| formula | symmetry | system | theory | remark | result | measured |
|---|---|---|---|---|---|---|
| WPt2Cu | P4/mmm | - | DFT (LDA) | - | volume 13.9 Å³ per atom | - |
| BiAgFr₂Cl₆ | Fm3̄m, no. 225 | - | DFT (r2SCAN) | - | static permittivity 10.3 | - |
| B20 nickel monosilicide | - | - | DFT (LDA) | - | volume 10.9 Å³ per atom | NiSi (Pnma): volume 12.09 Å³/atom (diffraction) |
| Fe₃W | Pm3̄m, no. 221 | - | HISS | - | calculated band gap 0.00 eV | - |
| HfTi₅CN₅ | P3m1, no. 156 | - | r2SCAN+D3(BJ)-ATM | - | density of states within about 0.4 eV of the Fermi level 0.357 states/eV per atom | - |
| LaTi2Si2C | P4/mmm | - | DFT (LDA) | - | volume 16.2 Å³ per atom | - |
| hexagonal dilithium peroxide | P6₃/mmc, no. 194 | (0001) in-plane biaxial strain of +1.6%, no out-of-plane cell relaxation | DFT (LDA) | - | energy relative to the unstrained cell 2.853 meV/atom; mean in-plane stress, positive in tension 3.615 GPa | - |
| NbZrHfTe₆ | P3m1, no. 156 | - | HSE12s+SOC | - | calculated band gap 0.00 eV | - |
| Al₂SeSTe | Cc, no. 9 | - | DFT (r2SCAN) | doubtful | hole mass (harmonic mean over directions) 1.699 m_e | - |
| BaSr2Sb2 | P-3m1 | - | DFT-PBEsol | - | volume 39.0 Å³ per atom | - |
| HgRb₂GeSe₄ | I4̄, no. 82 | - | DFT-PBEsol | - | volume 31.6 Å³ per atom | - |
| Cu₄CaAs₂ | R3̄m, no. 166 | +2.25% [0001]/[11̄00] shear strain | PET-OMAD-S (machine-learned potential) | without LO-TO splitting | top optical phonon 222 cm⁻¹ | - |
| ordered Cs₀.₇₅Rb₀.₂₅Br | Cmmm, no. 65 | - | revTPSS | - | calculated band gap 4.78 eV | - |
| Ga₂SbS₄ | I4/m, no. 87 | - | PET-OMAD-S (machine-learned potential) | - | lowest optical phonon at the zone centre (negative if imaginary) -79.28 cm⁻¹ | - |
| ordered Cd₀.₇₅Zn₀.₂₅O | Pm, no. 6 | - | DFT (r2SCAN) | - | mean distance from the Cd site to its 4 nearest neighbours 2.190 Å | - |
| GaRuGe | F4̄3m, no. 216 | - | DFT (r2SCAN) | - | energy of formation -0.07 eV per atom | - |
| Al₂Ga₃P₃As₂ | R3m, no. 160 | - | r2SCAN+rVV10 | - | mean electron mass 0.35 electron masses | - |
| chalcopyrite zinc tin antimonide | - | +3.6% isotropic strain within the (001) plane | DFT (LDA) | - | volume 31.1 Å³ per atom | - |
| LiScSnPbO6 | R3 | - | DFT (LDA) | - | mean electronic relative permittivity 5.133; long-wavelength refractive index (mean over directions) 2.266; birefringence (extraordinary less ordinary index) 0.033 | - |
| GaNaAs | C2/m, no. 12 | -3% isotropic strain within the (001) plane | B3LYP | - | volume 23.6 Å³ per atom | - |
| CoMn₂ | P3̄m1, no. 164 | - | DFT-PBEsol | doubtful | density of states within about 0.2 eV of the Fermi level 0.931 states/eV per atom; spin polarisation near the Fermi level 57.40 %; shear modulus (Hill average) 101.7 GPa; Young's modulus (Hill average) 259.0 GPa; elastic constant C11 346.3 GPa; elastic constant C12 126.5 GPa | - |
| Bi3SbS4Br4 | P1 | -1.2% biaxial strain in the (100) plane | DFT (LDA) | - | calculated smallest direct gap 1.532 eV | - |
| CoSb2-type iridium dinitride | - | -2.4% isotropic strain within the (010) plane | HISS | - | calculated band gap 1.86 eV | - |
| rock-salt YN | Fm-3m | +1% biaxial strain in the (001) plane | HISS | - | calculated band gap 1.57 eV | unstrained YN (Fm-3m): band gap 1.5 eV |